Calculated properties

According to r²SCAN, HfSnO4 (space group P4/nmm) has a mean atomic volume of 10.8 Å^3/atom.
At the r2SCAN+SOC level, Au5Al2 (space group I4/mmm) (at 2.5 GPa) (remark: doubtful: it relaxed to a cell whose proportions differ from the given one's by over 8%) shows a mean atomic volume of 16.3 Å^3/atom.
According to GGA-PBEsol, sodium tetraselenophosphate (Na3PSe4) (space group Pmn2_1) has a calculated smallest direct gap of 1.839 eV.
According to GGA-PBEsol, InAl3SbAs3 (space group P3m1) (-2% biaxial strain in the (0001) plane) has a mean atomic volume of 24.9 Å^3/atom.
At the WC level, SrCuBi (space group P-6m2) shows a mean atomic volume of 27.4 Å^3/atom.
According to LDA, YNiSb (space group F-43m) (-1.6% biaxial strain in the (001) plane) has a ΔE vs. the undeformed cell of 8.491 meV/atom and a ⟨σ∥⟩ (tension positive) of -4.304 GPa.
According to r²SCAN, Na2CuSnCl6 (space group R3) has a DOS within ~0.2 eV of EF of 0.205 states/eV per atom.
According to LDA, Au3Pd (space group I4/mmm) (on the lattice of Au3Cu) has a DOS within ~0.2 eV of EF of 0.299 states/eV per atom.
At the HSE12s+SOC level, C11H12FIN4O3 (space group P1) (at 2 GPa) (remark: doubtful) shows a harmonic mean of the directional hole effective masses of 1.935 mₑ.
At the HSE06+D3 level, boron triiodide (BI3) (space group P6_3/m) (at 8 GPa) shows a mean atomic volume of 27.1 Å^3/atom. Experimentally, BI3 (P63/m) at ambient pressure has a volume of 38.48 Å³/atom (diffraction).
At the GGA-PBEsol level, Cu9In2Ge (space group P4/mmm) shows a DOS within ~0.4 eV of EF of 0.306 states/eV per atom.
At the MACE-MPA-0 (machine-learned potential) level, Mn2Co4SiGe (space group P4/mmm) (+2% biaxial strain in the (001) plane, other dimensions held) shows a ΔE vs. the undeformed cell of 11.26 meV/atom and a ⟨σ∥⟩ (tension positive) of 7.553 GPa.
According to HSE, Ge2BiNbO6 (space group R3) has a calculated smallest direct gap of 3.086 eV and a harmonic mean of the directional hole effective masses of 0.703 mₑ.
According to PET-OMAD-S (machine-learned potential), In5P2Bi2Sb (space group C2) (-0.75% biaxial strain in the (001) plane) has a ΔE vs. the undeformed cell of 0.848 meV/atom and a ⟨σ∥⟩ (tension positive) of -0.542 GPa.
At the evGW0@r2SCAN level, Cd2HgS3 (space group Imm2) shows a calculated smallest direct gap of 1.502 eV.
According to rVV10, C6H8N10O10 (space group P-1) (-1.6% biaxial strain in the (010) plane) has a calculated E_gap of 2.18 eV.
According to r²SCAN, Mn16PbGe (space group C2/m) has a mean atomic volume of 11.4 Å^3/atom.
According to GGA-PBEsol, LaRu3Ni2 (space group P6/mmm) has a mean atomic volume of 15.6 Å^3/atom.
At the GGA-PBEsol level, Ru3CoNiAl5 (space group P4mm) (at 8 GPa) shows a DOS within ~0.2 eV of EF of 0.543 states/eV per atom.
At the r2SCAN+rVV10 level, FeC4O4 (space group Ibam) (+2% uniaxial strain along [100], other dimensions held) (remark: doubtful) shows an electron effective mass of 6.79 mₑ.
At the r²SCAN level, ZrRhPdCo (space group Pmmm) shows a polycrystalline Poisson's ratio ν (Hill average) of 0.300, a polycrystalline longitudinal sound velocity of 5.461 km s⁻¹, an aggregate shear-wave velocity VS of 2.920 km s⁻¹ and a Debye characteristic temperature from elastic data of 393.1 K.
At the GGA-PBEsol level, RuCuAl4 (space group C2/m) (+3% uniaxial strain along [100]) shows a DOS within ~0.2 eV of EF of 0.241 states/eV per atom, a ΔE vs. the undeformed cell of 5.900 meV/atom and a stress along the uniaxial loading direction (positive for tension) of 4.183 GPa.
At the GGA-PBEsol level, Cs2Na2HfS4 (space group C222) shows an electron effective mass of 0.47 mₑ.
According to GGA-PBEsol, Hf4VCN4 (space group I4mm) has a formation energy per atom of -1.61 eV per atom.
According to r²SCAN, lithium phosphate (Li3PO4) (space group I-42m) has a mean atomic volume of 9.5 Å^3/atom. In experiments on Li3PO4 (Pnma), the volume is 9.89 Å³/atom (diffraction).
At the SevenNet-0+D3(BJ) (machine-learned potential) level, InBiSb2S3Te3 (space group Cm) (Cm order with 67% unlike pairs) shows a mean atomic volume of 27.8 Å^3/atom.
At the GGA-PBEsol level, PtCo3 (space group Pm-3m) (-2.4% biaxial strain in the (110) plane) shows a density of 13.60 g/cc, a mean NN distance of 2.488 Å, a min. Pt–1NN distance of 2.488 Å, a d_max from Pt to its first coordination shell of 2.595 Å and a relative change in the (110) interplanar spacing of 1.803 %.
According to PBEsol+DMFT, TiV2CrN4 (space group Cmmm) has a largest persistent d-electron local moment in the paramagnet of 1.814 Bohr magnetons and a max. d-shell μ_inst of 2.426 Bohr magnetons.
According to r²SCAN, TaNi6Cd (space group P4/mmm) (-3% biaxial strain in the (001) plane, other dimensions held) has a reflectivity R(λ = 589 nm) of 68.75 %, an optical constant n at 589 nm of 2.774, an optical extinction coefficient at a wavelength of 589 nm of 4.611, an optical constant n at 193 nm of 1.269 and an optical extinction coefficient at a wavelength of 193 nm of 2.057.
At the GGA-PBEsol level, Zr2Nb2Ge3 (space group C2/m) (+2.25% biaxial strain in the (001) plane) shows a DOS within ~0.2 eV of EF of 0.458 states/eV per atom, a ΔE vs. the undeformed cell of 13.54 meV/atom and a ⟨σ∥⟩ (tension positive) of 5.131 GPa.
At the LDA level, CoFeAs (space group P4/nmm) shows a magnetic moment of 0.72 Bohr magnetons per atom.
At the GGA-PBEsol level, CdSc2Zr (space group P4/mmm) (+0.75% biaxial strain in the (001) plane) shows a mean atomic volume of 22.0 Å^3/atom.